Calculated properties

According to DFT (r2SCAN), Ir2Sn3(010) (space group C2/c) (6.0 Å thick film) has a density of states within about 0.2 eV of the Fermi level of 0.403 states/eV per atom.
According to HSE03, SiC (space group P3m1) has a theoretical widest gap near the Fermi level of 2.433 eV and a theoretical gap between filled and empty levels of 2.433 eV. Measurements on SiC (6H, P63mc) find a band gap of 3.0 eV (UV-Vis-NIR transmission).
At the DFT (PBEsol) level, ordered Li3As0.5Sb0.5(11-20) (space group P-6m2) (11.2 Å thick film) shows an electron affinity of 3.4 eV.
According to LC-ωPBE, LaZnPS (space group R-3m) has a theoretical widest gap near the Fermi level of 5.338 eV and a theoretical gap between filled and empty levels of 5.338 eV.
According to DFT (r2SCAN), CuIrS2 (space group P21/m) (remark: doubtful) has a hole mass (harmonic mean over directions) of 0.790 m_e.
According to DFT (PBEsol), Mg3Rh2Zn4(100) (space group C2/m) (8.3 Å thick film) has a density of states within about 0.2 eV of the Fermi level of 0.343 states/eV per atom.
At the LAK level, a Cd_Ag center in Ag2Zn7 (space group P-31m) (1 out of 6) shows a density of states within about 0.4 eV of the Fermi level of 0.283 states/eV per atom.
At the PET-OMAD-S+D3(BJ) (machine-learned potential) level, Cd4HgTeSSe3 (space group Pm) shows an energy of formation of -0.4 eV/atom.
At the SCAN level, MgLaCd (space group Cmcm) (remark: doubtful: it includes the strain energy of another functional's geometry) shows an energy of formation of -0.3 eV/atom.
According to HSE12s, the (110) surface of Ni5Cu (space group P4/mmm) (3.5 Å film) (remark: doubtful: the cells may be in different spin or electronic states, so their differences needn't come from the stated change) has a density of states within about 0.2 eV of the Fermi level of 0.201 states/eV per atom, a spin polarisation near the Fermi level of 3.36 % and a largest spin moment on one atom of 1.053 μB.
At the DFT (r2SCAN) level, a Sn_Ge center (4-fold site) in MnCo4Ge6 (space group I-42m) (1 out of 18) shows a lattice constant a of 6.134 Å, a lattice constant c of 8.567 Å, a mean distance from the doped site to its 4 nearest neighbours of 2.429 Å and a change in volume per atom of 1.667 %.
According to HISS, Ga2SeTe2 (space group Cc) has a mean electron mass of 0.31 m_e.
At the DFT (PBEsol) level, a Hg_Zn center in Ag2ZnF5 (space group Cc) (1 out of 4) shows a substitution energy of 2.6 eV.
According to DFT (LDA), CoPt3Ni3(11-20) (space group R3m) (6.6 Å thick film) (remark: doubtful: it includes the strain energy of another functional's geometry) has a surface energy of 2.8 J/m2.
At the DFT (PBEsol) level, SrAsO3 (space group C2/m) shows an energy of formation of -2.0 eV/atom.
According to DFT (LDA), Ag7In6 (space group R-3m) (remark: doubtful) has a density of states within about 0.4 eV of the Fermi level of 0.351 states/eV per atom.